Calculated properties

| Compound | Symmetry | System | observed | Method | Remark | Result |
|---|---|---|---|---|---|---|
| ScInN2 | P4/nmm | - | - | PET-MAD-S 1.6 (machine-learned potential) | - | K_0 192 GPa |
| HgZnS2 | P3m1 | - | - | DFT (PBEsol) | without LO-TO splitting | maximum zone-center phonon frequency (no LO-TO splitting) 325 cm-1 |
| SbOF | P2_1/c | - | SbOF (Pnma): volume = 16.62 Å³/atom (diffraction) | PBEsol+D3 | - | mean atomic volume 14.7 Å3/atom |
| YAlO3 | R-3c | - | - | HSE06@PBE | - | theoretical smallest direct gap 7.075 eV |
| SnGeS2 | Pmn21 | - | - | rVV10 | - | min. optical phonon freq. at Γ (imag. as negative) 40.28 cm-1 |
| ZrAlMo4N6 | P-3m1 | - | - | SevenNet-0 (machine-learned potential) | - | arithmetic mean of the Voigt and Reuss shear moduli 99.19 GPa; Young's modulus (Voigt–Reuss–Hill average) 271.3 GPa; elastic constant C11 442.5 GPa; elastic constant C12 252.6 GPa; elastic constant C13 269.5 GPa; elastic constant C33 674.3 GPa |
| SrSi6N8 | Imm2 | - | - | DFT (PBE) | doubtful: it includes the strain energy of another functional's geometry | E_f -1.16 eV per atom |
| TaNbO5 | Pmn2_1 | (001)-plane biaxial strain: +3%, cell clamped out of plane | - | DFT (PBE) | - | theoretical smallest direct gap 2.927 eV |
| TiPtSi | F-43m | -0.5% uniaxial strain along [001] | - | RPBE | - | mean atomic volume 17.3 Å3/atom |
| PtSe2 | - | sheet | - | DFT (PBEsol) | - | a-axis lattice constant 3.700 Å; nearest-neighbor distance averaged over all atoms 2.498 Å; geometric thickness (center to center of the outermost atoms) 2.591 Å |
| TiS2 | - | sheet | - | GFN1-xTB (tight binding) | - | min. optical phonon freq. at Γ (imag. as negative) 193.6 cm-1 |
| W2Se3Te | - | isolated sheet, +3.2% in-plane biaxial strain | - | WC | - | average electron effective mass 0.30 m_e |